Formula & Symmetry & Case & Functional & Remark & Result & measured \\
\hline
La2GeCl2 & R-3m & (0001) in-plane biaxial strain of +2.4% & rev-vdW-DF2 & - & strain energy 8.662 meV/atom; mean in-plane stress (negative in compression) 1.945 GPa & - \\
Cu3Co & Cmmm & - & r²SCAN & - & density of states N(E) averaged over approximately EF ± 0.2 eV 0.434 states/eV per atom; average electron speed at the Fermi level 5.006 10⁵ m/s; spin polarization P close to the Fermi level -37.55 %; Voigt–Reuss–Hill shear modulus 59.02 GPa; E_Hill 158.1 GPa; max. atomic spin moment ms 1.962 μ_B & - \\
SnCa6Sr6Si5 & P-6 & (0001) in-plane biaxial strain of -0.75% & r²SCAN & - & strain energy 0.986 meV/atom; mean in-plane stress (negative in compression) -0.618 GPa & - \\
SnPbSe2 & Amm2 & - & rVV10 & - & orientationally averaged effective hole mass (harmonic average) 0.171 m0 & - \\
GaLiPdBa & R3m & - & optPBE-vdW & - & cell volume per atom 25.1 A^3/atom & - \\
TaV2N3 & R32 & - & GGA-PBEsol & - & cell volume per atom 9.2 A^3/atom & - \\
TiFe3Al2 & P4/mmm & -3.6% biaxial strain in the (001) plane & EAM (force field) & doubtful: it relaxed to a cell whose proportions differ from the given one's by over 8% & cell volume per atom 14.9 A^3/atom & - \\
gadolinium fluoride (GdF3) & P63/m & - & OFR2 & - & net spin moment 1.75 μ_B/atom & GdF3 (Pnma): saturation moment per atom 1.75 μB (powder, 2 K, VSM magnetometry) \\
Rh4CoSi2 & R-3m & spins up-up-down & GGA-PBEsol & - & mean NN distance 2.434 Å & - \\
antimony telluride (Sb2Te3) & R-3c & - & GGA-PBEsol & - & formation enthalpy 0.00 eV per atom & Sb2Te3 (rhombohedral, R-3m): formation enthalpy -56.5 kJ/mol (298 K) \\
C4O2S4 & P21/c & - & r²SCAN+D3(BJ) & - & cell volume per atom 16.7 A^3/atom & volume 17.27 Å³/atom (293 K, diffraction) \\
ScAlNa2Te4 & P2/m & - & GGA-PBEsol & - & formation enthalpy -0.87 eV per atom & - \\
Mg4RbAs3 & P4/mmm & lattice parameters set to RbMg4Sb3 values & DD-RSH-CAM & - & computed bandgap 1.71 eV & - \\
LuZrSi2 & Amm2 & on the lattice of YLuSi2 & HSE & doubtful: differences from other cells or methods may come from unequal k-meshes, smearings or other settings & density of states N(E) averaged over approximately EF ± 0.2 eV 0.369 states/eV per atom & - \\
HfGeSe4 & I41/a & - & GGA-PBEsol & - & formation enthalpy -0.64 eV per atom & - \\
Re4W2Nb & I4mm & - & GGA-PBEsol & - & cell volume per atom 15.3 A^3/atom & - \\
Li2AlGaSe2Te2 & P1 & - & AM05 & - & electron effective mass 0.19 m0 & - \\
Mg2Hg3S4Se & I-4m2 & - & PET-OMat-S (machine-learned potential) & - & formation enthalpy -0.60 eV per atom & - \\
As5P & - & 2D sheet, biaxial in-plane strain ε = +0.75% & GGA-PBEsol & - & electron effective mass 0.30 m0 & - \\
Pd4CaO8 & R-3m & (0001) in-plane biaxial strain of +1.5% & BEEF-vdW & - & strain energy 4.236 meV/atom; mean in-plane stress (negative in compression) 2.982 GPa & - \\
NiPtCoCu3 & P4mm & - & GGA-PBEsol & - & net spin moment 0.36 μ_B/atom & - \\
RbKHgSb & F-43m & - & MS-B86bl & - & cell volume per atom 36.1 A^3/atom & - \\
C2HgN2Se2 & C2/m & lattice parameters set to C2HgN2S2 values & LDA & - & computed bandgap 1.68 eV & - \\
SnPtS4 & Imma & - & HSE12s & - & computed minimum direct energy gap 1.990 eV & - \\
Co5W4Nb & P4/mmm & - & WC & - & density of states N(E) averaged over approximately EF ± 0.2 eV 1.277 states/eV per atom & - \\
GeSSe & P63mc & - & rev-vdW-DF2 & without LO-TO splitting & highest phonon wavenumber at q = 0 (without LO–TO splitting) 341 cm⁻¹ & - \\
AlRuCrHf & F-43m & - & r²SCAN-L & - & formation enthalpy -0.54 eV per atom & - \\
Fe2CuAuO4 & P-6m2 & (0001) in-plane biaxial strain of +1.2% & LAK & - & max. atomic spin moment ms 4.144 μ_B & - \\
TaRu8 & I4/mmm & -0.5% uniaxial strain along [001] & GGA-PBEsol & - & cell volume per atom 13.8 A^3/atom & - \\
Zr2Lu2S7 & Fd-3m & lattice parameters set to La2Zr2S7 values & CAM-B3LYP & - & computed bandgap 4.24 eV & - \\
CdKCO3F & P-6m2 & - & PBE0 & - & computed minimum direct energy gap 4.385 eV & optical gap 5.46 eV (powder, UV-vis diffuse reflectance) \\
SrCaBi4O8 & Cm & - & HSE06+D3(BJ) & - & computed minimum direct energy gap 3.837 eV; 50th-percentile optical transition energy 7.423 eV & - \\